Computed values

Q: What does HSE give for BaCaGa [P1̄, No. 2]?
A: The average volume per atom is 36.6 A^3/atom.

Task: estimate the r²SCAN result for Pd₄AuSn [C2/m, No. 12].
Answer: average volume per atom 16.1 A^3/atom

Q: What does GGA-PBEsol give for Ga₂GeS [I4̄2d, No. 122] (at 4 GPa)?
A: The average volume per atom is 20.7 A^3/atom.

Task: estimate the r²SCAN result for Mg5ZnS3Se3 [R3].
Answer: average volume per atom 23.9 A^3/atom

Q: What does rVV10 give for In₂Si₂TeS₅ [Cm, No. 8]?
A: The average volume per atom is 24.2 A^3/atom.

Task: estimate the vdW-DF3-opt1 result for As₄Se₃ [R3̄m, No. 166] (at 4.5 GPa).
Answer: average volume per atom 20.8 A^3/atom

Q: What does MACE-MPA-0+D3(BJ) (machine-learned potential) give for Al₄ZrSiO₁₀ [Amm2, No. 38]?
A: The average volume per atom is 10.3 A^3/atom.

Q: What does SevenNet-0 (machine-learned potential) give for RbScS₂O₈ [P3̄m1, No. 164]?
A: The average volume per atom is 16.7 A^3/atom.

Q: What does PET-OMAD-S (machine-learned potential) give for LiSbS [C2/m, No. 12] (at 3 GPa)?
A: The average volume per atom is 20.0 A^3/atom.

Q: What does BEEF-vdW give for MoNbS₂Se₂ [Amm2, No. 38]?
A: The average volume per atom is 21.5 A^3/atom.

Task: estimate the MACE-MPA-0 (machine-learned potential) result for Mo2IrCu [Fmmm].
Answer: average volume per atom 14.4 A^3/atom

Q: What does r²SCAN give for PbZn₃Se₂Te₂ [Amm2, No. 38]?
A: The average volume per atom is 28.2 A^3/atom.

Task: estimate the r2SCAN-L result for rock-salt InSe (+1% uniaxial strain along [001]).
Answer: average volume per atom 25.6 A^3/atom

Task: estimate the r2SCAN-L result for SrScIr₄ [F4̄3m, No. 216].
Answer: average volume per atom 18.1 A^3/atom

Task: estimate the PET-OMat-S (machine-learned potential) result for Ca₄N₂Se [Cmcm, No. 63].
Answer: average volume per atom 20.1 A^3/atom

Q: What does HSE give for Sc₂Zn₄AlGa₃ [C222, No. 21]?
A: The average volume per atom is 17.2 A^3/atom.

Task: estimate the LDA result for NbCd2Ag [P4/mmm].
Answer: average volume per atom 17.6 A^3/atom

Q: What does HSE give for Co₂HfSi₂ [I4/mmm, No. 139] (-1.5% biaxial strain in the (100) plane)?
A: The average volume per atom is 12.7 A^3/atom.

Q: What does LDA give for CsGaS₂ [R3̄m, No. 166]?
A: The average volume per atom is 22.6 A^3/atom.
As measured, CsGaS2 (C2/c) has a volume of 30.83 Å³/atom (diffraction).

Task: estimate the MS-PBEl result for Y₃Ir₂Au [P4/mmm, No. 123].
Answer: average volume per atom 21.0 A^3/atom

Task: estimate the WC result for Ta₂Ti₂CN [P3̄m1, No. 164].
Answer: average volume per atom 12.9 A^3/atom

Task: estimate the vdW-DF-cx result for HfV3Al2C2 [P3m1].
Answer: average volume per atom 12.8 A^3/atom

Q: What does r2SCAN+D3(BJ)-ATM give for Tl₂BaPtO₄ [I4̄m2, No. 119]?
A: The average volume per atom is 17.5 A^3/atom.

Task: estimate the GFN1-xTB (tight binding) result for SnGe [F-43m] (+3% biaxial strain in the (001) plane).
Answer: average volume per atom 28.8 A^3/atom

Q: What does GGA-PBEsol give for BaSr3S4 [P4/mmm]?
A: The average volume per atom is 28.1 A^3/atom.

Task: estimate the GGA-PBEsol result for ZnRh2Ga [Fm-3m].
Answer: average volume per atom 13.2 A^3/atom

Q: What does r²SCAN give for MgSc2CAs [P4/mmm]?
A: The average volume per atom is 16.8 A^3/atom.

Task: estimate the r2SCAN+rVV10 result for FrRb₃Se₂ [P4̄m2, No. 115].
Answer: average volume per atom 44.8 A^3/atom

Task: estimate the LDA result for 2H-CuAlO2 [P63/mmc].
Answer: average volume per atom 9.7 A^3/atom
Measurements on it find a volume of 9.99 Å³/atom (diffraction).

Q: What does LDA give for Sn₂SSeTe₂ [P3m1, No. 156]?
A: The average volume per atom is 25.9 A^3/atom.

Task: estimate the HSE result for Al3BNP3 [Cm] (at 2 GPa).
Answer: average volume per atom 15.3 A^3/atom

Q: What does PET-MAD-S 1.6 (machine-learned potential) give for CaGeTeSe [P2/m, No. 10]?
A: The average volume per atom is 27.5 A^3/atom.